Calculated properties

We ran PBE+D3 on Hg$_{4}$ZnS$_{5}$ [#119] and found that its volume per atom is 24.8 Å³/atom. When TaW$_{3}$S$_{8}$ [#8] (+2% (100) biaxial strain) is calculated with PBE+D3(BJ), the volume per atom is 18.1 Å³/atom. We ran MACE-MPA-0 (machine-learned potential) on LiNiOS [#160] and found that its volume per atom is 12.0 Å³/atom. When HfZrO$_{4}$ [#115] (+3.6% (001) biaxial strain) is calculated with DFT (PBE), the volume per atom is 12.1 Å³/atom. When ThCr2Si2-type BaRu$_{2}$As$_{2}$ [#139] is calculated with DFT (PBE), the volume per atom is 21.7 Å³/atom. When α-Al is calculated with DFT (PBEsol), the volume per atom is 16.2 Å³/atom. As measured, it has a volume of 16.41 Å³/atom (diffraction). When NaFeTi$_{3}$O$_{8}$ [#8] is calculated with PBE+U, the volume per atom is 11.5 Å³/atom. We ran rev-vdW-DF2 on Ge$_{4}$S$_{2}$SeTe [#6] (-2% strain applied along the [100] axis) and found that its volume per atom is 23.5 Å³/atom. We ran DFT (LDA) on Pb$_{3}$Ge [#12] and found that its volume per atom is 26.2 Å³/atom. When MnS$_{2}$ [#58] (-0.75% strain applied along the [100] axis) is calculated with SevenNet-l3i5 (machine-learned potential), the volume per atom is 14.1 Å³/atom. Experimentally, unstrained MnS2 (Pa-3) has a volume of 18.76 Å³/atom (diffraction). We ran PET-OMat-S+D3(BJ) (machine-learned potential) on Sr$_{2}$GaTaO$_{6}$ [#87] (-1% (001) biaxial strain) and found that its volume per atom is 12.3 Å³/atom. In the lab, unstrained Sr2GaTaO6 (I4/m) shows a volume of 12.27 Å³/atom (298 K, diffraction). When Hf$_{2}$V$_{2}$Si$_{3}$Ge [#6] is calculated with DFT (PBEsol), the volume per atom is 15.3 Å³/atom. When Ba6In5N [R-3c] (-3.6% biaxial strain in the (11-20) plane) is calculated with DFT (PBE), the volume per atom is 35.4 Å³/atom. Experimentally, unstrained Ba6In5N (R-3c) has a volume of 35.98 Å³/atom (293 K, diffraction). When C15 NbCr2 [Fd-3m] (+2% biaxial strain in the (001) plane) is calculated with DFT (PBE), the volume per atom is 14.1 Å³/atom. As measured, unstrained NbCr2 (Fd-3m) has a volume of 14.13 Å³/atom (diffraction). When MgZnO2 [C2/m] is calculated with DFT (PBEsol), the volume per atom is 9.5 Å³/atom. When AgGaTe2 [I-42d] is calculated with WC, the volume per atom is 29.8 Å³/atom. As measured, it has a volume of 29.51 Å³/atom (diffraction). When NiHgF$_{3}$ [#221] (ferromagnetic) is calculated with DFT (LDA), the volume per atom is 12.0 Å³/atom. We ran RPBE on SnSi3 [P-4m2] and found that its volume per atom is 24.4 Å³/atom. We ran DFT (PBEsol) on HgZn2SeTe2 [P3m1] (+3% biaxial strain in the (10-10) plane) and found that its volume per atom is 29.1 Å³/atom. When ZnGa$_{6}$SiN$_{8}$ [#111] is calculated with GFN1-xTB (tight binding), the volume per atom is 12.8 Å³/atom. When D022 VPt$_{3}$ [#139] is calculated with MEAM (force field), the volume per atom is 14.5 Å³/atom. In the lab, VPt3 (I4/mmm) shows a volume of 14.58 Å³/atom (diffraction). When cubic ReO$_{3}$ is calculated with optB88-vdW, the volume per atom is 13.3 Å³/atom. When ReO3 (Pm-3m) is measured, the volume is 13.02 Å³/atom (diffraction). We ran PET-OMAD-S (machine-learned potential) on β-Ge$_{3}$N$_{4}$ [#176] (-1.5% (0001) biaxial strain) and found that its volume per atom is 12.1 Å³/atom. We ran DFT (PBE) on Sn$_{2}$HfZrO$_{6}$ [#123] and found that its volume per atom is 14.4 Å³/atom. When ferroelectric LiNbO3 [R3c] is calculated with DFT (PBEsol), the volume per atom is 10.5 Å³/atom. Experimentally, it has a volume of 10.62 Å³/atom (293 K, diffraction). When Dy3NiSi2 [Pnma] is calculated with DFT (PBE), the volume per atom is 21.7 Å³/atom. When GeSi$_{5}$ [#6] is calculated with GFN1-xTB (tight binding), the volume per atom is 22.4 Å³/atom. When CdZnTe$_{2}$ [#156] is calculated with r²SCAN+D4, the volume per atom is 31.5 Å³/atom. When 3C-GaP (-1% strain applied along the [110] axis) is calculated with GFN1-xTB (tight binding), the volume per atom is 22.4 Å³/atom. As measured, unstrained GaP (F-43m) has a volume of 20.24 Å³/atom (diffraction). When WMoSe4 [P-3m1] is calculated with optB86b-vdW, the volume per atom is 20.5 Å³/atom. When Sc$_{2}$InN$_{3}$ [#12] (C2/m ordering, 44% unlike pairs) is calculated with PET-OMat-S+D3(BJ) (machine-learned potential), the volume per atom is 11.7 Å³/atom. When Li$_{4}$Cu$_{2}$GeSb [#115] (+3.6% (100) biaxial strain) is calculated with MACE-MPA-0 (machine-learned potential), the volume per atom is 15.5 Å³/atom.